Computed values

formula	space group	system	method	result	experimental value
trigonal PbGeBr6	#149	-	MS2	calculated energy band gap 1.29 eV	-
tetragonal MgTaNbO6	#113	-2.4% biaxial strain in the (001) plane	PBEsol	strain energy 14.30 meV/atom; mean biaxial stress (tension positive) -8.248 GPa	-
monoclinic ordered Zr0.25Ti0.75Si	#6	+2.4% biaxial strain in the (001) plane	PET-OMAD-S (machine-learned potential)	strain energy 14.17 meV/atom; mean biaxial stress (tension positive) 5.991 GPa	-
YAl5N6	P3m1	+4.5% biaxial strain in the (11-20) plane	LDA	electron effective mass m* 0.32 m0	-
tetragonal Ba3Ge2	#96	on the lattice of Ba3Sn2	PBEsol	average nearest-neighbour interatomic distance 3.165 Å; mean distance between the Ge site and its first-shell neighbors 2.654 Å	-
trigonal ordered Mg0.25Cd0.5Zn0.25S	#156	-	PET-OMAD-S (machine-learned potential)	incompressibility 61 GPa	-
rhombohedral ScGaAlInO6	#146	+1.5% uniaxial strain along [0001], other dimensions held	PBEsol	calculated energy band gap 3.22 eV	-
wurtzite aluminium antimonide	-	-	SCAN	V/N 29.4 Å³/atom	AlSb (F-43m): volume 28.86 Å³/atom (diffraction)
cubic ordered Rb4Sn0.5Ge0.5S4	#216	+1.5% uniaxial strain along [001]	MACE-MPA-0 (machine-learned potential)	V/N 34.2 Å³/atom	-
manganese aluminium boride MAB phase	-	-	SCAN	net magnetization 0.18 Bohr magnetons per atom	-
wurtzite GaAs	P63mc	-2.25% uniaxial strain along [11-20]	LDA	V/N 22.0 Å³/atom	unstrained GaAs (F-43m): volume 22.59 Å³/atom (diffraction)
tetragonal mercury monobromide	#139	+1.12% shear strain between [110] and [001]	r2SCAN+D3(BJ)	average nearest-neighbour interatomic distance 2.589 Å; shortest bond length from Br to its first coordination sphere 2.589 Å; first-shell Br bond distance (max.) 2.589 Å	-